Calculated properties

According to r2SCAN+SOC, tetragonal BaCaSb [#129] has a mean atomic volume of 37.2 Å³/atom.
According to PBEsol, monoclinic GaAl₃P₃Bi [#8] has a mean atomic volume of 22.8 Å³/atom.
At the r2SCAN+D3(BJ) level, orthorhombic BiSbTe₃ [#31] shows a mean atomic volume of 34.3 Å³/atom.
At the LDA level, SiGeBi2Te6 [P31m] shows a mean atomic volume of 31.7 Å³/atom.
According to PBEsol, tetragonal Ru₅Pt₄ [#139] has a mean atomic volume of 14.0 Å³/atom.
At the GFN1-xTB (tight binding) level, tetragonal Ga₈P₂As₄BiSb [#121] shows a mean atomic volume of 25.7 Å³/atom.
According to PBEsol, orthorhombic CaPtZn₃ [#63] has a mean atomic volume of 18.2 Å³/atom.
According to PBEsol, tetragonal Be₂CuGaS₄ [#121] has a mean atomic volume of 16.1 Å³/atom.
According to PBEsol, orthorhombic HfTaPt₂Si₂ [#31] has a mean atomic volume of 15.3 Å³/atom.
At the PBEsol level, monoclinic RhTaO₄ [#13] shows a mean atomic volume of 10.9 Å³/atom.
At the HSE06+D3 level, Ga2TeS [C2/m] shows a mean atomic volume of 27.0 Å³/atom.
According to HSE06, tetragonal Hf₂TiO₆ [#136] has a mean atomic volume of 11.8 Å³/atom.
According to HSE06, NbAgIn [Cmcm] has a mean atomic volume of 18.8 Å³/atom.
At the r2SCAN level, orthorhombic Fr₂Pd₃Te₄ [#69] shows a mean atomic volume of 35.5 Å³/atom.
According to r2SCAN, rhombohedral Sb₄SiSe₇S [#160] has a mean atomic volume of 28.7 Å³/atom.
According to PET-OMat-S (machine-learned potential), BaZnSi [P63/mmc] has a mean atomic volume of 27.4 Å³/atom. In experiments on it, the volume is 26.90 Å³/atom (diffraction).
According to PBEsol0, tetragonal CdInGaSiAs₄ [#82] has a mean atomic volume of 23.9 Å³/atom.
According to PBEsol, tetragonal Pd₂CoNiSn₈ [#139] has a mean atomic volume of 20.8 Å³/atom.
At the PET-OMat-S (machine-learned potential) level, V3W2Al [P4/mmm] shows a mean atomic volume of 14.7 Å³/atom.
At the r2SCAN+D4 level, monoclinic ordered InTe₀.₅Se₀.₅ [#8] shows a mean atomic volume of 30.6 Å³/atom.
At the r2SCAN level, cubic Y₆PbGeC₂ [#225] shows a mean atomic volume of 23.0 Å³/atom.
At the PET-OMat-S (machine-learned potential) level, orthorhombic AgInSbS₄ [#74] shows a mean atomic volume of 23.8 Å³/atom.
At the SevenNet-0 (machine-learned potential) level, tetragonal Ga₈N [#139] shows a mean atomic volume of 17.1 Å³/atom.
At the r2SCAN+rVV10 level, monoclinic NbPt₂Se₃Te₃ [#8] shows a mean atomic volume of 25.1 Å³/atom.
At the HSE06 level, tetragonal K₂LiAg₃V₂O₈ [#81] shows a mean atomic volume of 15.2 Å³/atom.
According to PBEsol, monoclinic CaCrF₅ [#15] has a mean atomic volume of 14.0 Å³/atom. Measurements on CaCrF5 (C2/c) find a volume of 14.11 Å³/atom (diffraction).
According to r2SCAN, triclinic ordered Zn₂MgIn₀.₂₅Ga₀.₇₅ [#2] has a mean atomic volume of 17.2 Å³/atom.
At the SG4 level, monoclinic TiGe₂ [#11] shows a mean atomic volume of 15.6 Å³/atom. Experimentally, TiGe2 (Fddd) has a volume of 15.97 Å³/atom (diffraction).
According to OFR2, monoclinic Ir₁₀CoAu [#12] has a mean atomic volume of 14.1 Å³/atom.
At the HSE06 level, tetragonal NaTlO₂ [#141] shows a mean atomic volume of 13.5 Å³/atom.
According to MACE-MPA-0 (machine-learned potential), hexagonal Ti₆ZnAs₂ [#189] has a mean atomic volume of 16.2 Å³/atom.
At the PBEsol level, monoclinic BaHfAsPO₈ [#8] shows a mean atomic volume of 15.2 Å³/atom.